{"formula": "Cu3AsS4", "sg": "P-43m", "case": "at 0.5 GPa", "xc": "SevenNet-0 (machine-learned potential)", "average volume per atom [Å³/atom]": 18, "experimental value": "Cu3AsS4 (Pmn21) at ambient pressure: volume 18.27 Å³/atom (diffraction)"}
{"formula": "SrMg3Pd2", "sg": "P6/mmm", "xc": "PBEsol", "average volume per atom [Å³/atom]": 21}
{"formula": "ordered CdS0.75Se0.25", "sg": "I4/mmm", "xc": "r²SCAN+SOC", "average volume per atom [Å³/atom]": 21}
{"formula": "Al3PAs2", "sg": "I4/mmm", "xc": "MACE-MPA-0 (machine-learned potential)", "average volume per atom [Å³/atom]": 18}
{"formula": "MgScAg2", "sg": "Fm-3m", "xc": "HSEsol", "average volume per atom [Å³/atom]": 19}
{"formula": "anatase TiO2", "sg": "I4_1/amd", "case": "+2% biaxial strain parallel to (100)", "xc": "r²SCAN", "average volume per atom [Å³/atom]": 12, "experimental value": "unstrained TiO2 (I41/amd): volume 12.01 Å³/atom (diffraction)"}
{"formula": "InAl2P3", "sg": "I-4m2", "case": "under an applied pressure of 2 GPa", "xc": "PBEsol", "average volume per atom [Å³/atom]": 21}
{"formula": "zinc-blende ZnS", "sg": "F-43m", "case": "+1% uniaxial strain along [110]", "xc": "PBEsol", "average volume per atom [Å³/atom]": 19, "experimental value": "unstrained ZnS (F-43m): volume 20.51 Å³/atom (diffraction)"}